First-principles data

crystal	space group	case	measured	theory	V/N [Å³/atom]
YHf2SbO8	P1	-	-	r2SCAN meta-GGA	12.1
LaNi3P2	P6/mmm	-	-	r2SCAN meta-GGA	14.5
NaSrSb	Pnma	-	-	DFT (PBE)	32.5
NaMo2O4	P-1	-	-	r2SCAN+U	13.5
Ba5Ga5Pb	P-6m2	-	-	r2SCAN meta-GGA	31.4
MgIrSi	Pnma	-	-	r2SCAN meta-GGA	15.4
calcite-type AlBO3	-	-	volume = 7.91 Å³/atom (diffraction)	PBE0	7.9
ScAgSn	F-43m	-	ScAgSn (P-62m): volume = 20.94 Å³/atom (293 K, diffraction)	r2SCAN meta-GGA	22.7
LaWO3	Pnma	-	-	r2SCAN meta-GGA	13.1
LiSn2As2	P-3m1	-	-	r2SCAN meta-GGA	24.9
MnC2O4·2H2O	C2/c	-	volume = 9.98 Å³/atom (diffraction)	r2SCAN+U+rVV10	9.3
Sc3Cu4Sn4	P-43m	-	-	DFT (PBE)	21.8
BiNiO3	P-1	-	-	r2SCAN+U	11.8
RbAsS2	R-3m	-	-	r2SCAN meta-GGA	24.4
RaBa2Sb2	Pnma	-	-	r2SCAN+rVV10	44.6
CoGeO3(OH)	P2_1	non-spin-polarized	-	r2SCAN meta-GGA	7.9
SnP2Se3S3	R3	-	-	rev-vdW-DF2	24.4
KAl2S2I3	P-1	non-spin-polarized	-	DFT (PBE)	46.2
Rb2K5Br7	Immm	-	-	r2SCAN+rVV10	39.0
Na2ZrN2	P-3m1	-	-	vdW-DF-cx	17.1
alpha-UOF4	-	-	volume = 15.56 Å³/atom (diffraction)	r2SCAN+rVV10	15.6
BaCu3Au2	P6/mmm	-	-	r2SCAN meta-GGA	19.1
Mn2NiGe	P4/mmm	-	-	r2SCAN meta-GGA	13.1
RbFeSiO4	Cm	-	-	DFT (PBE)	17.9